Simulation summary

Task: estimate the r2SCAN result for Pd$_6$In$_2$SnSb (P-6m2).
Answer: formation energy -0.43 eV/atom

Q: What does rVV10 give for Ge$_6$H$_{16}$O$_4$P$_2$ (P-1)?
A: The formation energy is -0.31 eV/atom.

Task: estimate the PET-OMAD-S (machine-learned potential) result for Ir$_2$Cu$_3$Al$_3$ (P3m1).
Answer: formation energy -0.34 eV/atom

Task: estimate the HSE06 result for GaAl$_7$P$_2$As$_6$ (Pm) (remark: doubtful: it includes the strain energy of another functional's geometry).
Answer: formation energy -0.63 eV/atom

Task: estimate the LDA result for Pt$_4$AuNi$_5$ (P4/mmm) (remark: doubtful).
Answer: formation energy -0.04 eV/atom

Q: What does SevenNet-0 (machine-learned potential) give for Li3AgAl4O8 (R-3m)?
A: The formation energy is -2.40 eV/atom.

Q: What does SOGGA give for Ti$_2$NbS$_3$Te$_3$ (P3m1) (remark: doubtful: it includes the strain energy of another functional's geometry)?
A: The formation energy is -0.91 eV/atom.

Q: What does PET-OMat-S (machine-learned potential) give for Mn$_3$Pd$_3$Pt$_2$Ni$_2$ (P4mm)?
A: The formation energy is -0.13 eV/atom.

Task: estimate the rev-vdW-DF2 result for TiMoSe$_4$ (P2/m).
Answer: formation energy -0.78 eV/atom

Task: estimate the PET-OMat-S (machine-learned potential) result for CoPt3Ni3 (Imm2).
Answer: formation energy -0.06 eV/atom

Q: What does SCAN+rVV10 give for NiGe (P2$_1$3)?
A: The formation energy is -0.21 eV/atom.

Task: estimate the HSE06 result for CuAgNi$_2$Al$_2$ (Amm2) (remark: doubtful: it includes the strain energy of another functional's geometry).
Answer: formation energy -0.29 eV/atom

Q: What does PBEsol give for Ru$_2$Co$_8$Ni (C2/m)?
A: The formation energy is 0.11 eV/atom.

Q: What does MS-B86bl give for paramelaconite (Cu$_4$O$_3$) (remark: doubtful: it includes the strain energy of another functional's geometry)?
A: The formation energy is -0.38 eV/atom.

Q: What does PET-MAD-S 1.6 (machine-learned potential) give for NbRu$_3$ (I4/mmm)?
A: The formation energy is -0.11 eV/atom.

Task: estimate the PET-MAD-S 1.6 (machine-learned potential) result for a 2D sheet of Au$_3$Ga$_3$Se$_4$Te$_2$.
Answer: formation energy -0.25 eV/atom

Task: estimate the HSE06 result for In$_6$PSb$_5$ (Pmmm) (remark: doubtful: it includes the strain energy of another functional's geometry).
Answer: formation energy 0.16 eV/atom

Task: estimate the r2SCAN result for Rb$_2$SnBr$_2$I$_2$ (I4/mmm).
Answer: formation energy -1.48 eV/atom

Task: estimate the HSE06 result for Nb2BiS6 (C2/m) (remark: doubtful: it includes the strain energy of another functional's geometry).
Answer: formation energy -0.70 eV/atom

Task: estimate the HSE06 result for AgNiCuAl (Pmmm) (remark: doubtful: it includes the strain energy of another functional's geometry).
Answer: formation energy -0.15 eV/atom

Q: What does HSE06 give for KUF$_6$ (R-3)?
A: The formation energy is -3.71 eV/atom.
In the lab, KUF6 (C2/m) shows a formation enthalpy of -2715 kJ/mol (298.15 K, solution calorimetry).

Q: What does PET-OMat-S (machine-learned potential) give for In$_3$Al$_2$Ga$_2$Sb$_2$As$_5$ (Cm)?
A: The formation energy is -0.23 eV/atom.

Task: estimate the BEEF-vdW result for Mn$_2$IrCo$_2$PdGa$_2$ (Fmm2) (remark: doubtful: it includes the strain energy of another functional's geometry).
Answer: formation energy -0.27 eV/atom

Q: What does HSE06+D3(BJ) give for C$_4$H$_6$Se$_4$ (P2$_1$/c) (remark: doubtful: the cell's symmetry or starting geometry may have kept it from a lower structure)?
A: The formation energy is 0.16 eV/atom.

Task: estimate the PBEsol result for CoPd$_4$In (Cmmm).
Answer: formation energy -0.17 eV/atom

Task: estimate the PBEsol result for Cu$_2$HgSiSeTe$_3$ (Cm).
Answer: formation energy -0.13 eV/atom

Task: estimate the r2SCAN result for MgCd$_3$SeTe$_3$ (Amm2).
Answer: formation energy -0.72 eV/atom

Task: estimate the r2SCAN+rVV10 result for Co$_2$AlSi$_2$ (P-3m1).
Answer: formation energy -0.47 eV/atom

Task: estimate the RPA@r2SCAN result for TaCu (Pm-3m).
Answer: formation energy 0.20 eV/atom

Task: estimate the OFR2 result for Sr2Mg2SiGe (P21/m) (remark: doubtful: it includes the strain energy of another functional's geometry).
Answer: formation energy -0.53 eV/atom

Task: estimate the MACE-MPA-0 (machine-learned potential) result for HfZrTaSe6 (P3m1) (remark: doubtful: it includes the strain energy of another functional's geometry).
Answer: formation energy -1.13 eV/atom

Q: What does vdW-DF3-opt1 give for Hf$_2$PtS$_4$Te$_2$ (P3m1)?
A: The formation energy is -1.10 eV/atom.